Calculated properties

Within HSE06, AlBe4LiN4 in C2/m is found to have a calculated band gap of 5.42 eV.
Within DD-r2SCANH with spin-orbit coupling, Li2ZnSiO4 in Pmn21 is found to have a calculated band gap of 7.97 eV.
Within HSE06, BrCe2ClN2 in P4mm is found to have a calculated band gap of 2.66 eV.
When YVO4 (I41/amd) is measured, the band gap is 3.7 eV (host lattice of activated phosphor). yttrium vanadate in I4_1/amd was studied in HSE06, where its calculated band gap equals 4.49 eV.
AgF8Sb in P-1 was studied in HSE06, where its calculated band gap equals 2.79 eV.
Within PBE, LaRe2 in Fd-3m is found to have a calculated band gap of 0.00 eV.
In experiments on CdZnSe2 (alloy, F-43m), the band gap is 2.1 eV (experimental value quoted from Adachi's 2009 compilation). Within r2SCAN+rVV10, CdZnSe2 in P-4m2 is found to have a calculated band gap of 1.27 eV.
Within HSE06, Ca2PCl in C2/c is found to have a calculated band gap of 2.19 eV.
GaLaLi2S4 in I-42m was studied in DD-r2SCANH with spin-orbit coupling, where its calculated band gap equals 3.62 eV.
F7PbY in P2_1 was studied in r2SCAN, where its calculated band gap equals 3.73 eV.
Within r2SCAN, Al4Pa in I4/mmm is found to have a calculated band gap of 0.00 eV.
Within r2SCAN+rVV10, SrSn3S4 in Cm is found to have a calculated band gap of 1.43 eV.
Within GW (G0W0@r2SCAN), BaBe2N2 in I4/mcm (start: r²SCAN) is found to have a calculated band gap of 2.71 eV.
Within PBE, CsPtSn4 in I4/mcm is found to have a calculated band gap of 0.00 eV.
Cu3PS4 in I-42m was studied in r2SCAN+rVV10, where its calculated band gap equals 0.72 eV.
O3Rb2Sn2 in C2/m was studied in r2SCAN, where its calculated band gap equals 1.73 eV.